Calculated properties

GGA-PBEsol predicts that B1 PbTe has a volume of 33.9 A^3/atom. In experiments on it, the volume is 33.73 Å³/atom (diffraction).

GGA-PBE gives the (111) surface plane of antifluorite Ir2P (t_film = 12.9 Å) a work function of 4.96 eV.

optB86b-vdW gives Ag6GaSn (P-6m2) a computed band-gap energy of 0.00 eV.

GGA-PBE gives Ga10AlInP10As2 (P1) (remark: doubtful: it includes the strain energy of another functional's geometry) an E_form of -0.24 eV atom⁻¹.

GGA-PBEsol predicts that Ga2Al2SbAs3 (R3m) has an average electron effective mass of 0.04 mₑ.

DFT-LDA gives rhombohedral BiI3 a direction-averaged hole mass mh (harmonic mean) of 1.142 mₑ.

GLLB-SC gives an atomically thin sheet of PbSnS2 (Amm2) (2L) (remark: doubtful) a computed lowest direct bandgap of 1.603 eV.

WC gives SnSi2Ge3 (P3m1) a density of states N(E) averaged over approximately EF ± 0.4 eV of 0.087 states/eV per atom.

r2SCAN+D3(BJ) gives Mo3Se5Te (Cm) a volume of 21.4 A^3/atom.

DFT-LDA gives PtCu3 (C2/m) a computed band-gap energy of 0.00 eV. In experiments on PtCu3 (disordered fcc (A1), Fm-3m), the band gap is 0 eV (metallic, no gap).

HSE06@PBE gives the (10-10) surface plane of wurtzite AlN (t_film = 13.5 Å) a computed lowest direct bandgap of 4.009 eV. When bulk AlN (hexagonal, P63mc) is measured, the band gap is 6.28 eV (0 K).

PBE+D3 predicts that Te3Se (Im-3m) has a computed band-gap energy of 0.00 eV.

PBE+D3(BJ) gives Mo2Ta2S7Se (P3m1) a length of lattice vector a of 3.242 Å and a unit cell dimension c of 24.21 Å.

GGA-PBE predicts that a (11-20) film of In2SbBi (about 7 Å thick ({110} on the underlying cubic axes), with As for the outermost Bi) has a computed lowest direct bandgap of 0.456 eV.

MEAM (force field) predicts that the point defect V_Fe[0] in ferrite (Fe) (32-atom cell, chemical potentials of the pure elements) has an E_f of 1.85 eV. In experiments on Fe (bcc, Im-3m), the vacancy formation energy is 1.54 eV (paramagnetic).

GGA-PBEsol predicts that SrCaTi2O6 (I-42m) has a length of lattice vector a of 5.405 Å, a unit cell dimension c of 7.805 Å, a density ρ of 4.652 g/cm3, an average nearest-neighbor distance of 2.057 Å and a minimum nearest-neighbour distance of 1.948 Å.

GGA-PBEsol gives Zn3CdTe3Se (R3m) an E_form of -0.43 eV atom⁻¹.

LAK predicts that Ga5N2PAs2 (Cm) has a computed band-gap energy of 0.00 eV.

SCAN predicts that hexagonal FeGe (P6/mmm) has a density of states N(E) averaged over approximately EF ± 0.4 eV of 0.572 states/eV per atom, a spin polarization P close to the Fermi level of -1.83 % and a maximum local spin moment of 2.201 μB. As measured, it has an ordered moment of 1.7 μB (hexagonal, for Fe, neutron diffraction).

HSE06 hybrid DFT gives Li3LaCSe (Cm) a computed max. energy gap near EF of 2.450 eV and a computed energy of the lowest unoccupied state relative to the highest occupied state of 2.450 eV.

SevenNet-0 (machine-learned potential) predicts that Hf2ZrCN (R3m) has a lowest zone-centre optic mode frequency (negative when imaginary) of 62.86 cm-1.

rev-vdW-DF2 predicts that an atomically thin sheet of MoO3-II (P2_1/m) (3L) has an average nearest-neighbor distance of 1.769 Å, a distance between the outermost atomic planes of 20.61 Å and an average interlayer spacing of 7.155 Å.

PW91 predicts that the (0001) surface plane of hcp Cd (t_film = 7.9 Å) (remark: doubtful: it includes the strain energy of another functional's geometry) has a surface formation energy of 0.14 J/m^2. In experiments on Cd (phase not stated), the mean surface energy is 0.67 J/m² (573 K).

optB88-vdW gives the point defect V_Ga[0] (site 1 of 4) in Ga4AlAs2Sb3 (R3m) (30-atom simulation cell) a density of states N(E) averaged over approximately EF ± 0.4 eV of 0.277 states/eV per atom.